Calculated properties

r2SCAN meta-GGA predicts that an Au dopant on a Nb site in cation-ordered rock salt Li3NbO4 (1-in-4 replacement) has a calculated maximum gap around the Fermi energy of 2.496 eV and a calculated occupied-unoccupied gap of 2.496 eV.

optB86b-vdW predicts that sillimanite (Al2SiO5) [Pnma] has a calculated maximum gap around the Fermi energy of 5.263 eV and a calculated occupied-unoccupied gap of 5.263 eV. As measured, it has a band gap of 9.1 eV (single crystal, XPS valence edge plus core-level electron energy loss onset).

HSE06 hybrid DFT predicts that a La dopant on an Y site (site 1 of 2) in monoclinic Y3Sc2InN6 [C2/m, No. 12] (1-in-9 replacement) (remark: doubtful: the cells may differ in a second way, such as a distortion that only some of them made, so their differences needn't come from the stated change) has a calculated maximum gap around the Fermi energy of 1.679 eV and a calculated occupied-unoccupied gap of 1.679 eV.

DFT-LDA predicts that a neutral Sb interstitial in TlSbO3 [R-3] (30-atom cell) has a calculated maximum gap around the Fermi energy of 1.514 eV and a calculated occupied-unoccupied gap of 0.000 eV.

HSE06 hybrid DFT gives a Si dopant on a Sn site in orthorhombic AgBiSnS4 [Imma, No. 74] (1-in-4 replacement) a calculated maximum gap around the Fermi energy of 0.888 eV and a calculated occupied-unoccupied gap of 0.888 eV.

DD-RSH-CAM gives a Ge dopant on a Bi site in monoclinic Ba2BiNbO6 [C2/c, No. 15] (1-in-4 replacement) a calculated maximum gap around the Fermi energy of 2.534 eV, a calculated occupied-unoccupied gap of 1.524 eV, a total spin moment ms of the cell of 1 μB and a maximum site-projected spin moment of 0.158 μB. In experiments on Ba2BiNbO6 (double perovskite, R-3), the band gap is 2.8 eV (film, 300 K, UV-vis-NIR absorption).

B3PW91 gives orthorhombic CuAsSe2 [Pnma, No. 62] a calculated maximum gap around the Fermi energy of 1.238 eV and a calculated occupied-unoccupied gap of 1.238 eV.

M05-2X gives tetragonal K3NiO2 [P41212, No. 92] a calculated maximum gap around the Fermi energy of 5.324 eV, a calculated occupied-unoccupied gap of 5.324 eV and a maximum site-projected spin moment of 1.035 μB.

MS0 predicts that a Ge dopant on a Si site in tetragonal V2SiO5 [I41/amd, No. 141] (1-in-4 replacement) has a calculated maximum gap around the Fermi energy of 0.914 eV and a calculated occupied-unoccupied gap of 0.914 eV.

DD-RSH-CAM predicts that a Li dopant on a P site (site 4 of 5) in monoclinic BeP2 [C2/c, No. 15] (1-in-32 replacement) has a calculated maximum gap around the Fermi energy of 1.104 eV and a calculated occupied-unoccupied gap of 1.104 eV.

PBE0 gives Cl substituting for F (site 2 of 6) in Ag3SbF12 [P-1] (1 in 24) a calculated maximum gap around the Fermi energy of 2.120 eV and a calculated occupied-unoccupied gap of 0.740 eV.

rVV10 predicts that a Sc dopant on a La site in rhombohedral Ba2LaTaO6 [R-3, No. 148] (1-in-4 replacement) has a calculated maximum gap around the Fermi energy of 3.272 eV and a calculated occupied-unoccupied gap of 3.272 eV.

HSE06 hybrid DFT predicts that rhombohedral ZnBi2MnO6 [R3, No. 146] has a calculated maximum gap around the Fermi energy of 2.241 eV, a calculated occupied-unoccupied gap of 2.241 eV and a maximum site-projected spin moment of 2.732 μB.

MS-PBEl predicts that a neutral Sn vacancy (site 4 of 4) in MgCdSn4O6 [Cm] (36-atom cell) has a calculated maximum gap around the Fermi energy of 0.768 eV and a calculated occupied-unoccupied gap of 0.674 eV.

HSE06+D3(BJ) gives a Re dopant on an In site (site 2 of 2) in ε-InSe [P-6m2, No. 187] (1-in-16 replacement) (remark: doubtful: the moment doesn't fit the electron count, so bands are partly filled on this k-mesh) a calculated maximum gap around the Fermi energy of 0.576 eV, a calculated occupied-unoccupied gap of 0.000 eV, a total spin moment ms of the cell of 1.5 μB and a maximum site-projected spin moment of 0.947 μB. When undoped InSe (P-6m2) is measured, the band gap is 1.31 eV (4 K, near-band-edge photoluminescence peak).

HSE06@PBE predicts that a neutral W vacancy in WO3 [P-421m] (32-atom cell) has a calculated maximum gap around the Fermi energy of 1.632 eV and a calculated occupied-unoccupied gap of 1.496 eV. In experiments on WO3 (P21/c), the band gap is 2.7 eV (n-type).

PBE0 predicts that a Li dopant on a Si site in orthorhombic CuSiO3 [Pmma, No. 51] (25% Li-doped) (remark: not the ground state) has a calculated maximum gap around the Fermi energy of 1.875 eV, a total spin moment ms of the cell of 3 μB and a maximum site-projected spin moment of 0.575 μB. In the lab, undoped CuSiO3 (dehydrated dioptase, R-3) shows a band gap of 3.52 eV (powder, 300 K, UV-VIS reflectance).

DFT (PBEsol) gives a neutral Zn monovacancy (site 4 of 4) in monoclinic Hg2Zn4STe5 [Cm, No. 8] (36-atom supercell) a calculated maximum gap around the Fermi energy of 0.401 eV and a calculated occupied-unoccupied gap of 0.000 eV.

evGW0@r²SCAN predicts that Zn4SSeTe2 [R3m] has a calculated maximum gap around the Fermi energy of 1.574 eV and a calculated occupied-unoccupied gap of 1.574 eV.

HSE06 hybrid DFT gives monoclinic Ga7P4As3 [Cm, No. 8] a calculated maximum gap around the Fermi energy of 1.974 eV and a calculated occupied-unoccupied gap of 1.974 eV.

HISS+SOC predicts that a Ge dopant on a Sn site in stannite Cu2CdSnSe4 [I-42m, No. 121] (1-in-4 replacement) (remark: doubtful) has a calculated maximum gap around the Fermi energy of 0.971 eV. In experiments on undoped Cu2CdSnSe4 (tetragonal, I-42m), the band gap is 0.89 eV.

LC-ωPBE gives ilmenite-type ZnTiO3 [R-3, No. 148] a calculated maximum gap around the Fermi energy of 10.17 eV and a calculated occupied-unoccupied gap of 10.17 eV. In the lab, ZnTiO3 (R-3) shows a band gap of 3.06 eV.

HSE06 hybrid DFT gives a Sb dopant on a C site in rhombohedral MgCN2 [R-3m, No. 166] (1-in-8 replacement) a calculated maximum gap around the Fermi energy of 1.348 eV, a calculated occupied-unoccupied gap of 1.348 eV, a total spin moment ms of the cell of 1 μB and a maximum site-projected spin moment of 0.228 μB.

evGW0@PBEsol predicts that an Y dopant on a Sc site in 2H-ScCuO2 [P63/mmc, No. 194] (1-in-8 replacement) has a calculated maximum gap around the Fermi energy of 3.716 eV and a calculated occupied-unoccupied gap of 3.716 eV. When undoped ScCuO2 (phase not stated) is measured, the optical gap is 3.3 eV.